First-principles data

compound; symmetry; case; method; remark; result; expt.
K2Hg3Te4; No. 215; 1 GPa; HSE06@PBE; -; theoretical minimum direct energy gap 0.683 eV; -
CaMg2Br6; -; sheet; HSE06; -; theoretical minimum direct energy gap 5.894 eV; -
V7FeAg4O16; Pm; -; PBE+U; -; volume per atom 11.1 Å³/atom; -
ordered WS0.75Se1.25; No. 8; -; HSE06@PBE; -; theoretical minimum direct energy gap 1.710 eV; -
TiVW2N2; No. 20; -3% biaxial strain in (001), no Poisson relaxation; PBE; -; "DOS near EF (about ±0.4 eV) 0.413 states/eV per atom; strain energy 46.15 meV atom⁻¹; half-trace of the in-plane stress tensor (compression negative) -22.52 GPa"; -
SiC; No. 194; -; HSE06@PBE; -; theoretical bandgap 1.37 eV; SiC (4H, P63mc): band gap 3.23 eV (approximate)
Ba3In2O6; No. 139; -; PBEsol; -; theoretical bandgap 0.97 eV; band gap 2.8 eV (tetragonal, powder)
ScAl3O6; No. 146; -; MACE-MPA-0 (machine-learned potential); -; "C44 77.98 GPa; isotropic Poisson ratio (VRH) 0.239; longitudinal wave velocity of the polycrystalline aggregate 8.737 km s⁻¹; aggregate shear-wave velocity VS 5.116 km s⁻¹; Debye characteristic temperature from elastic data 795.2 K"; -
MgCr2O4; No. 141; -; PBE; -; highest spin moment of any atom 2.744 μ_B; ordered moment 2.08 μB (for Cr, neutron diffraction)
MgSnZnO3; No. 156; -; SevenNet-0 (machine-learned potential); -; E_form -1.67 eV atom⁻¹; -
GaTe; -; sheet; PBEsol; -; ionisation energy 5.01 eV; -
MoReS3Se; No. 156; ε_biax = -1% in the (0001) plane; PBE; -; theoretical bandgap 0.00 eV; -
In4Te5O; No. 8; -; PBEsol; -; E_form -0.37 eV atom⁻¹; -
wurtzite BeSe; -; -; PBE+D3; doubtful; "Voigt–Reuss–Hill shear modulus 51.29 GPa; E_Hill 136.4 GPa; C11 203.9 GPa; C12 103.5 GPa; C13 83.94 GPa; C33 248.6 GPa"; -
VPtSSe3; No. 156; applied [1-100]–[0001] shear of +3%; HSE06; -; net magnetic moment μ 0.25 μB per atom; -
GaB2N3; Imm2; -; PBEsol; -; incompressibility 300 GPa; -
InGaNSb; No. 6; -; PBEsol; -; "density 6.094 g/cm^3; avg. NN distance rNN 2.160 Å; lattice parameter a 6.122 Å; unit-cell parameter b 3.286 Å; lattice constant c 8.756 Å; cell angle beta (conventional cell) 97.77 degrees"; -
InAu2N; No. 123; -; PBEsol; without LO-TO splitting; highest phonon wavenumber at q = 0 (without LO–TO splitting) 519 cm-1; -
zinc-blende AlP; F-43m; -; PBEsol; -; theoretical bandgap 1.45 eV; band gap 2.45 eV (300 K, indirect)
MgRuSn4; No. 140; -; PBEsol; doubtful: it includes the strain energy of another functional's geometry; E_form -0.25 eV atom⁻¹; -
rhombohedral KNbO3; R3m; -; PBE; -; static dielectric constant 27.6; KNbO3 (Amm2): static permittivity 1000 (component associated with r42)
rock-salt TlBr; Fm-3m; on the lattice of TlCl; HSE06@PBE; -; theoretical bandgap 2.47 eV; unstrained TlBr (CsCl type, Pm-3m): band gap 2.68 eV (indirect)
Li4AlTaO6; No. 38; ε_biax = -1.5% in the (100) plane; PBEsol; -; "hole effective mass (harmonic mean over directions) 1.892 m₀; strain energy 2.399 meV atom⁻¹; half-trace of the in-plane stress tensor (compression negative) -2.103 GPa"; -
wurtzite CdTe; -; ε_biax = -1% in the (0001) plane; Stillinger-Weber (force field); -; volume per atom 34.0 Å³/atom; unstrained CdTe (F-43m): volume 34.01 Å³/atom (diffraction)